Calculated properties

Q: What does PW91 give for Nb3VC2N2 (P3m1)?
A: The average DOS within approximately ±0.2 eV of the Fermi level is 0.575 states/eV per atom.

Q: What does r2SCAN give for HfTaNb2Si4 (Pmmm) (external pressure of 20 GPa)?
A: The average DOS within approximately ±0.2 eV of the Fermi level is 0.409 states/eV per atom.

Task: estimate the SevenNet-0 (machine-learned potential) result for YScInAlO6 (R3) (uniaxially strained by -1.5% along [1-100]).
Answer: strain energy per atom 1.534 meV per atom and longitudinal stress in uniaxial tension (+) or compression (−) -2.697 GPa

In the lab, unstrained Zn2SiO4 (R-3) shows a volume of 12.52 Å³/atom (diffraction).
Q: What does rigid-ion Morse (force field) give for zinc silicate phase II (uniaxially strained by +1.2% along [001])?
A: The V/N is 11.3 Å3/atom.